Calculated properties

tetragonal SrTiO3 (I4/mcm), (100) surface, 5.5 Å film by HSE06 hybrid DFT -> VBM depth below vacuum 6.50 eV; vs measured: SrTiO3 (cubic perovskite, Pm-3m): ionisation energy 7.5 eV ((001) face, photoelectron spectroscopy)
W3Ta2Ge2Si8 (Fmm2), bismuth on the germanium site, 25% Bi doping by r2SCAN meta-GGA -> density of states N(E) averaged over approximately E_F ± 0.4 eV 0.239 states/eV per atom